First-principles data

Task: estimate the rev-vdW-DF2 result for tellurium dibromide [No. 14].
Answer: crystallographic density Dx 4.87 g/cm³ and formation energy with respect to competing phases 78 meV atom⁻¹
When TeBr2 (phase not stated) is measured, the density is 5.24 g/cm³.

Q: What does r²SCAN give for Pt5CdAs [No. 123]?
A: The bulk modulus is 205 GPa.

Q: What does r²SCAN give for MoO3 [I4/m] (no spin)?
A: The theoretical direct band gap is 3.20 eV.
Measurements on MoO3 (orthorhombic alpha-MoO3, Pnma) find a smallest direct gap of 3.2 eV (nanostructure, diffuse reflectance spectroscopy).

Task: estimate the r²SCAN result for K5Cu4O9 [No. 71].
Answer: enthalpy of formation -1.1 eV per atom

Q: What does HSE06 give for NaMnSe2 [P3m1]?
A: The theoretical Eg is 0.0 eV.

Task: estimate the HSE06 result for AgP3H6 [No. 24].
Answer: theoretical Eg 2.7 eV

Task: estimate the PBEsol+DMFT at 600 K with a fixed double counting, paramagnetic result for MnOs3 [P63/mmc] (double counting: fixed, kelvin: 600).
Answer: theoretical paramagnetic-phase band gap from dynamical mean-field theory 0.0 eV, max. long-lived local moment mz (DMFT, PM phase) 2.5 μ_B and largest instantaneous local magnetic moment along one axis from DMFT 3.02 μ_B

Q: What does r²SCAN give for Cs2NiXeF6 [I4/mmm] (no spin)?
A: The crystallographic density Dx is 4.27 g/cm³ and the cohesive energy is 3.34 eV per atom.